| formula | symmetry | experiment | theory | bandgap (r2SCAN, SOC included) [eV] |
|---|---|---|---|---|
| Ca11InSb9 | Iba2 | - | r²SCAN+SOC | 1.04 |
| monoclinic C11H12O4 | No. 9 | - | r²SCAN+SOC | 3.75 |
| monoclinic Tl6I5Br | No. 12 | - | r²SCAN+SOC | 1.97 |
| rhombohedral Ag2PbSnBr6 | No. 148 | - | r²SCAN+SOC | 1.86 |
| tetragonal Tl2SeCl2F4 | No. 139 | - | r²SCAN+SOC | 2.81 |
| triclinic In4Sn3O12 | No. 1 | In4Sn3O12 (alloy, R-3): optical gap = 3.8 eV (film, UV absorption edge) | r²SCAN+SOC | 1.80 |
| rhombohedral VHSeS | No. 160 | - | r²SCAN+SOC | 0.93 |
| rhombohedral CaBiO3 | No. 146 | - | r²SCAN+SOC | 2.00 |